Simulation summary

| compound | space group | case | method | remark | volume [Å³ per atom] | experimental value |
|---|---|---|---|---|---|---|
| VP₂ | P6/mmm | - | PBE | - | 13.2 | - |
| Li₃SbNi₂O₆ | C2/c | +0.75% biaxial strain in the (100) plane | PET-OMat-S (machine-learned potential) | - | 10.0 | unstrained Li3SbNi2O6 (C2/m): volume = 9.40 Å³/atom (298 K, diffraction) |
| Sr₃ZrRhO₇ | I4mm | - | PBEsol | - | 13.8 | - |
| CSi3O8 | Cmmm | - | MACE-MPA-0 (machine-learned potential) | - | 7.8 | - |
| Mn₂O₃ | Ia-3 | -0.75% uniaxial strain along [001] | PBEsol | - | 10.3 | unstrained Mn2O3 (Ia-3): volume = 10.44 Å³/atom (diffraction) |
| Ga₃P₂As | P3m1 | - | PBEsol+D3(BJ) | - | 20.9 | - |
| WGeSi | Ibam | - | PBEsol | - | 14.2 | - |
| ZrNbC2 | R-3m | +1.5% uniaxial strain along [0001] | PBE | - | 12.1 | - |
| NbReS₂Se₂ | P3m1 | - | PBE+D3(BJ) | - | 18.9 | - |
| ordered Ga₀.₅Al₀.₅P | P3m1 | -0.5% uniaxial strain along [0001] | PBE+D3(BJ) | - | 20.2 | - |
| HfTaC2 | P4/mmm | - | LAK | - | 11.9 | - |
| ordered Mg₀.₅Zn₀.₅O | R-3m | - | r²SCAN | - | 9.5 | - |
| ordered Ga₀.₅In₀.₅As₀.₅Sb₀.₅ | R3m | - | PBE | - | 30.1 | - |
| Nb₃Sn | Pm-3m | -0.5% biaxial strain in the (111) plane | r²SCAN | - | 18.6 | unstrained Nb3Sn (Pm-3n): volume = 18.42 Å³/atom (diffraction) |
| GaAlO₃ | Cm | +0.8% biaxial strain in the (001) plane | PBE | - | 10.4 | - |
| In₂S₃ | R-3m | +0.75% biaxial strain in the (0001) plane | LDA | - | 21.4 | unstrained In2S3 (R-3c): volume = 21.83 Å³/atom (diffraction) |
| Cs₃YbF₆ | Fm-3m | - | SevenNet-0 (machine-learned potential) | - | 24.4 | - |
| ordered In₀.₅Ga₀.₅Te | P-6m2 | - | PBE+D3(BJ) | - | 32.6 | - |
| B1 ScN | - | - | LDA | - | 10.8 | volume = 11.39 Å³/atom (diffraction) |
| In₂Al₂BN₅ | R3m | at 12 GPa | PBE | - | 11.0 | - |
| BiPO₄ | Cmmm | - | PBE | - | 11.9 | BiPO4 (P21/m): volume = 13.44 Å³/atom (diffraction) |
| NiFe₅Pt₂ | Cmmm | - | PBE | - | 12.9 | - |
| MoB₂ | P6₃/mmc | +2.25% uniaxial strain along [1-100] | PBEsol | - | 9.1 | unstrained MoB2 (P6/mmm): volume = 8.14 Å³/atom (diffraction) |
| Cd2ZnS2Se | P3m1 | - | Stillinger-Weber (force field) | - | 24.0 | - |
| FePtPdNi | P2/m | - | PBE | - | 13.7 | - |
| ordered PbTe₀.₂₅Se₀.₇₅ | Pm-3m | - | GFN1-xTB (tight binding) | - | 27.2 | - |
| AgCrS2 | C2/m | - | MACE-MPA-0 (machine-learned potential) | doubtful | 20.0 | AgCrS2 (R3m): volume = 18.11 Å³/atom (diffraction) |
| BaPbTi₂O₆ | I4mm | - | PBEsol | - | 12.7 | - |
| ordered Hf₀.₅Ti₀.₅NbO₄ | Cmm2 | -3% uniaxial strain along [001] | PBEsol | - | 11.5 | - |
| Ba2ZrTiO6 | Amm2 | - | PBEsol | - | 13.8 | - |
| MnFe₂ | P-3m1 | - | MEAM (force field) | - | 11.9 | - |
| NaCl-type GaP | - | - | PBEsol | - | 16.5 | GaP (F-43m): volume = 20.24 Å³/atom (diffraction) |